Compound	Symmetry	System	Method	Result	observed
monoclinic ordered Sb2S1.5Te1.5	C2/m, no. 12	-1% (001) biaxial strain	PBE+D3(BJ)	energy relative to the unstrained cell 1.199 meV/atom; mean in-plane stress, positive in tension -0.677 GPa	-
orthorhombic NbSn2 intermetallic	Fddd, no. 70	uniaxial [001] strain of -2.4%	PBEsol	lattice constant a 5.661 Å; lattice constant b 9.878 Å; lattice constant c 18.60 Å; density 8.438 g/cm³; mean distance to the nearest neighbour 2.856 Å; shortest distance from Nb to its first shell of neighbours 2.813 Å	NbSn2 (Fddd): a = 5.648, b = 9.86, c = 19.127 Å (diffraction, on the paper's own axes); unstrained NbSn2 (Fddd): density = 8.08 g/cm³